First-principles data

ZrOHCl (space group Pmm2), biaxial ε_∥ = +1.6%, (001) plane
functional: PW91
D(E) averaged from about 0.2 eV below to about 0.2 eV above E_F: 0.579 states/eV per atom
mean carrier speed at the Fermi energy: 2.109 10⁵ m/s

NbNBr (space group Pmn21)
functional: TPSS
D(E) averaged from about 0.2 eV below to about 0.2 eV above E_F: 0.436 states/eV per atom

PtAu2NiSi4 (space group Pm)
functional: LDA (VWN)
D(E) averaged from about 0.2 eV below to about 0.2 eV above E_F: 0.291 states/eV per atom

Y4PTe3 (space group Pm-3m)
functional: r2SCAN
remark: doubtful
D(E) averaged from about 0.2 eV below to about 0.2 eV above E_F: 0.426 states/eV per atom

CuZrH6 (space group R-3m)
functional: WC
D(E) averaged from about 0.2 eV below to about 0.2 eV above E_F: 0.159 states/eV per atom

cubic BaFeO3
functional: PBEsol
D(E) averaged from about 0.2 eV below to about 0.2 eV above E_F: 0.233 states/eV per atom
spin polarization P close to the Fermi level: -23.38 %
Voigt–Reuss–Hill shear modulus: 98.52 GPa
VRH Young's modulus: 244.0 GPa
stiffness matrix element C11: 254.6 GPa
stiffness matrix element C12: 105.9 GPa

ordered Hf0.75Zr0.25N (space group I4/mmm), biaxial ε_∥ = +1.2%, (110) plane
functional: PBEsol
D(E) averaged from about 0.2 eV below to about 0.2 eV above E_F: 0.313 states/eV per atom

YInGa2N4 (space group Pmmm), at 5 GPa
functional: PBEsol
remark: doubtful
D(E) averaged from about 0.2 eV below to about 0.2 eV above E_F: 0.116 states/eV per atom

AuBiIn (space group F-43m)
functional: PBEsol
D(E) averaged from about 0.2 eV below to about 0.2 eV above E_F: 0.597 states/eV per atom
unscreened plasma energy averaged over polarisation directions: 6.960 eV
direction-averaged ρλ: 9.610 10⁻¹⁶ Ω m²

zinc-blende GaBi (space group F-43m)
functional: r2SCAN
D(E) averaged from about 0.2 eV below to about 0.2 eV above E_F: 0.076 states/eV per atom

VNiSi (space group F-43m)
functional: PBE
D(E) averaged from about 0.2 eV below to about 0.2 eV above E_F: 1.327 states/eV per atom
mean carrier speed at the Fermi energy: 1.348 10⁵ m/s
spin polarization P close to the Fermi level: 83.11 %
Voigt–Reuss–Hill shear modulus: 72.50 GPa
VRH Young's modulus: 190.1 GPa
stiffness matrix element C11: 242.3 GPa

Ti2MoFe (space group P2/m), +1% uniaxial deformation along [001]
functional: PBE
D(E) averaged from about 0.2 eV below to about 0.2 eV above E_F: 1.129 states/eV per atom
mean carrier speed at the Fermi energy: 3.109 10⁵ m/s
spin polarization P close to the Fermi level: -1.74 %
max. atomic spin moment m_s: 1.015 μ_B
strain energy E_s: 0.545 meV per atom
σ (uniaxial, tension positive): 1.212 GPa

ordered Sn0.5Ge0.5 (space group I-4m2)
functional: PBEsol
D(E) averaged from about 0.2 eV below to about 0.2 eV above E_F: 0.420 states/eV per atom
mean carrier speed at the Fermi energy: 12.91 10⁵ m/s

LaMnZn2 (space group P4/mmm), -3% uniaxial deformation along [100]
functional: PBE
D(E) averaged from about 0.2 eV below to about 0.2 eV above E_F: 0.775 states/eV per atom
spin polarization P close to the Fermi level: -9.30 %
max. atomic spin moment m_s: 3.327 μ_B

Fe3Co3Si2 (space group R3m)
functional: MS2
D(E) averaged from about 0.2 eV below to about 0.2 eV above E_F: 0.215 states/eV per atom
spin polarization P close to the Fermi level: 73.07 %
max. atomic spin moment m_s: 2.852 μ_B

Hf2Ti2CN (space group Pm)
functional: PBEsol
D(E) averaged from about 0.2 eV below to about 0.2 eV above E_F: 0.562 states/eV per atom

SiC (space group Cm)
functional: LAK
D(E) averaged from about 0.2 eV below to about 0.2 eV above E_F: 0.122 states/eV per atom

Pt2GeSi (space group Pmn21), +1% biaxial strain in the (010) plane
functional: PBE
D(E) averaged from about 0.2 eV below to about 0.2 eV above E_F: 0.239 states/eV per atom

ScMnCo (space group Imma), applied [010]–[001] shear of +1.12%
functional: r2SCAN
remark: not the ground state
D(E) averaged from about 0.2 eV below to about 0.2 eV above E_F: 0.797 states/eV per atom
spin polarization P close to the Fermi level: -22.42 %
max. atomic spin moment m_s: 1.886 μ_B

TaNbCN (space group P63mc)
functional: LAK
D(E) averaged from about 0.2 eV below to about 0.2 eV above E_F: 0.275 states/eV per atom

V2IrNiSi2 (space group R3m)
functional: PBEsol
D(E) averaged from about 0.2 eV below to about 0.2 eV above E_F: 0.769 states/eV per atom

CePd2Si2 (space group I4/mmm)
functional: PBEsol
remark: doubtful
D(E) averaged from about 0.2 eV below to about 0.2 eV above E_F: 1.207 states/eV per atom
spin polarization P close to the Fermi level: 20.18 %

CdI2-type iron(II) bromide (space group P-3m1), -0.5% uniaxial deformation along [11-20]
functional: LDA
D(E) averaged from about 0.2 eV below to about 0.2 eV above E_F: 0.846 states/eV per atom
mean carrier speed at the Fermi energy: 1.254 10⁵ m/s
spin polarization P close to the Fermi level: -99.97 %
max. atomic spin moment m_s: 3.471 μ_B
strain energy E_s: 0.084 meV per atom
σ (uniaxial, tension positive): -0.342 GPa
experimental value: unstrained FeBr2 (CdI2 type, P-3m1): ordered moment = 4.4 μB (for Fe, extrapolated to 0 K)

V2O3 (space group R-3m)
functional: PBE
D(E) averaged from about 0.2 eV below to about 0.2 eV above E_F: 0.450 states/eV per atom

BiFeO3 (bismuth ferrite) (space group R3c), biaxial ε_∥ = -1%, (0001) plane
functional: r2SCAN
remark: not the ground state
D(E) averaged from about 0.2 eV below to about 0.2 eV above E_F: 0.323 states/eV per atom
spin polarization P close to the Fermi level: -34.96 %
max. atomic spin moment m_s: 3.652 μ_B
experimental value: unstrained BiFeO3 (perovskite, R3c): ordered moment = 3.7 μB (for Fe, neutron diffraction)

WMoO5 (space group Amm2), biaxial ε_∥ = -1.5%, (100) plane
functional: LAK
D(E) averaged from about 0.2 eV below to about 0.2 eV above E_F: 0.289 states/eV per atom

GeSnC2 (space group R3m), +2.4% uniaxial strain along [0001]
functional: LDA
D(E) averaged from about 0.2 eV below to about 0.2 eV above E_F: 0.110 states/eV per atom

ZrMoCN (space group R3m)
functional: LDA
D(E) averaged from about 0.2 eV below to about 0.2 eV above E_F: 0.387 states/eV per atom
mean carrier speed at the Fermi energy: 4.854 10⁵ m/s

Sr2AlFeO6 (space group P4/mmm)
functional: r2SCAN
D(E) averaged from about 0.2 eV below to about 0.2 eV above E_F: 0.239 states/eV per atom
spin polarization P close to the Fermi level: -22.32 %
max. atomic spin moment m_s: 2.618 μ_B

D03 Mn3Ga
functional: PBEsol
remark: not the ground state
D(E) averaged from about 0.2 eV below to about 0.2 eV above E_F: 1.366 states/eV per atom
mean carrier speed at the Fermi energy: 1.431 10⁵ m/s
spin polarization P close to the Fermi level: 15.26 %
max. atomic spin moment m_s: 1.280 μ_B
experimental value: Mn3Ga (I4/mmm): ordered moment = 2 μB (powder, for Mn, neutron diffraction)

WGa4 (space group Immm)
functional: PBE
D(E) averaged from about 0.2 eV below to about 0.2 eV above E_F: 0.309 states/eV per atom

PtPdSi (space group F-43m), biaxial ε_∥ = -1.5%, (001) plane
functional: BLYP
D(E) averaged from about 0.2 eV below to about 0.2 eV above E_F: 0.401 states/eV per atom
mean carrier speed at the Fermi energy: 7.549 10⁵ m/s
avg. in-plane stress (+ = tension): 0.167 GPa